At the GGA-PBEsol level, trigonal GeZnO₂ (space group P3m1) (at 10 GPa) shows a calculated E_gap of 0.00 eV. At the PW91 level, cubic LaPt₄In (space group F4̄3m) (-1% biaxial strain in the (001) plane) shows a calculated E_gap of 0.00 eV. At the r²SCAN level, trigonal WVN₂ (space group P3m1) shows a calculated E_gap of 0.00 eV. According to HSE06@PBE, Ruddlesden–Popper Li₂SrNb₂O₇ (space group I4/mmm) (+1.5% uniaxial strain along [001], other dimensions held) has a calculated E_gap of 3.48 eV. At the GGA-PBE level, α-CdSO4 (space group Pmn21) shows a calculated E_gap of 3.07 eV. According to revPBE, tetragonal Ba₂MnNiO₆ (space group P4/mmm) (+1% uniaxial strain along [110]) has a calculated E_gap of 0.00 eV. According to rev-vdW-DF2, monoclinic Ge₄SSe₃ (space group Pm) has a calculated E_gap of 0.73 eV. As measured, GeS0.25Se0.75 (alloy, Pnma) has a band gap of 1.27 eV (nanostructure, diffuse reflectance). According to PBE+D3(BJ), MgO (space group Fm-3m) (-0.8% uniaxial strain along [111]) has a calculated E_gap of 5.13 eV. Measurements on unstrained MgO (Fm-3m) find a band gap of 7.7 eV (direct, optical). At the r²SCAN level, hexagonal TaCuS₂ (space group P6₃mc) (-1.5% biaxial strain in the (0001) plane) shows a calculated E_gap of 0.00 eV. According to LDA, rocksalt CsCl (space group Fm3̄m) has a calculated E_gap of 4.58 eV. As measured, CsCl (Pm-3m) has a band gap of 8.2 eV. At the MS2 level, tetragonal Sr₂GaNbO₆ (space group P4/mmm) (+3.6% shear strain between [100] and [001]) shows a calculated E_gap of 1.02 eV. Measurements on unstrained Sr2GaNbO6 (I4/m) find a band gap of 3.8 eV (powder, diffuse reflectance). According to HSE06, trigonal Hf₂S₃Se (space group P3m1) (+3% biaxial strain in the (0001) plane, other dimensions held) has a calculated E_gap of 1.69 eV. According to HSE06@PBE, monoclinic InAlSb₂ (space group Cm) has a calculated E_gap of 1.13 eV. According to PBE0, HfZrO4 (space group P-4m2) (+0.5% biaxial strain in the (110) plane) has a calculated E_gap of 6.66 eV. At the GLLB-SC level, monoclinic ZrSi₂O₆ (space group C2) (-2% uniaxial strain along [100]) shows a calculated E_gap of 8.98 eV. According to revPBE, tetragonal CaFe₂S₄ (space group I4₁/amd) has a calculated E_gap of 0.00 eV.